Calculated properties

crystal & symmetry & case & measured & functional & remark & result \\
\hline
hexagonal In$_6$GeS & P$\bar{6}$m2, hexagonal & - & - & GGA-PBE & - & ρ$_{calc}$ 5.241 g/cm^3; avg. NN distance r$_{NN}$ 2.747 Å; lattice parameter a 4.883 Å; unit-cell parameter c 12.18 Å; mean distance d$_{avg}$ of the 2 nearest atoms from the Ge site 2.771 Å \\
monoclinic Zr$_3$Ge$_3$N$_8$ & C2, monoclinic & - & - & r2SCAN meta-GGA & - & lattice parameter a 9.646 Å; b-axis lattice constant 7.554 Å; unit-cell parameter c 6.793 Å; ρ$_{calc}$ 5.603 g/cm^3; avg. NN distance r$_{NN}$ 1.890 Å; β (conventional cell) 133.7 ° \\
cubic V$_2$WNb & Fm$\bar{3}$m, cubic & - & - & GGA-PBEsol & - & volume 14.6 Å^3/atom \\
trigonal VSnS$_4$ & P3m1, trigonal & - & - & PBE+D3(BJ) & - & enthalpy of formation -0.65 eV per atom \\
L10 MnGa & P4/mmm & +1.5% biaxial strain in the (001) plane & - & GGA-PBEsol & - & volume 13.0 Å^3/atom \\
scandium orthoaluminate perovskite & - & -1.2% biaxial strain parallel to (001) & - & GGA-PBE & - & softest optical mode frequency at q = 0 (negative if unstable) 142.5 1/cm; mean clamped-ion dielectric constant 4.442; static refractive index n(0) averaged over directions 2.108 \\
trigonal ordered Sn$_{0.2}$Si$_{0.8}$C & P3m1, trigonal & +3% strain along the [1$\bar{1}$00] axis, no transverse cell relaxation & - & GFN1-xTB (tight binding) & doubtful & electron effective mass m* 0.75 m₀ \\
orthorhombic VTa$_3$Si$_4$ & Pmm2, orthorhombic & - & - & DFT-LDA & - & enthalpy of formation -0.33 eV per atom \\
kesterite Cu$_2$HgSnSe$_4$ & - & +2% biaxial strain parallel to (001) & unstrained Cu2HgSnSe4 (I-42m): volume 24.25 Å³/atom (diffraction) & SevenNet-l3i5 (machine-learned potential) & - & volume 25.8 Å^3/atom \\
trigonal GePtS$_2$Se$_2$ & P3m1, trigonal & -3% biaxial strain parallel to (0001) & - & PBE+D3(BJ) & - & lattice strain Δd/d$_0$ of the (0001) planes 4.813 % \\
trigonal VPtS$_2$Se$_2$ & P3m1, trigonal & - & - & PBE+D3(BJ) & - & net magnetization 0.20 μ_B/atom \\
tetragonal HfNi$_2$Si$_2$ & I4/mmm, tetragonal & +1.6% biaxial strain in (001), no Poisson relaxation & - & PET-OMat-S (machine-learned potential) & - & energy difference ΔE with respect to the unstrained lattice 7.123 meV per atom; ⟨σ$_∥$⟩ (tension positive) 5.034 GPa \\
R8 Si & R-3 & at 2.5 GPa & Si (Fd-3m) at ambient pressure: volume 20.02 Å³/atom (298 K, diffraction) & PET-OMat-S (machine-learned potential) & - & volume 17.7 Å^3/atom \\
tetragonal Fe$_2$Pt$_3$Ni$_3$ & P$\bar{4}$m2, tetragonal & - & - & GGA-PBE & - & enthalpy of formation -0.18 eV per atom \\
WSeTe & P-3m1 & - & - & vdW-DF-cx & - & volume 22.8 Å^3/atom \\
molybdenum(IV) selenide & - & isolated sheet & - & LAK & - & electron affinity 4.08 eV \\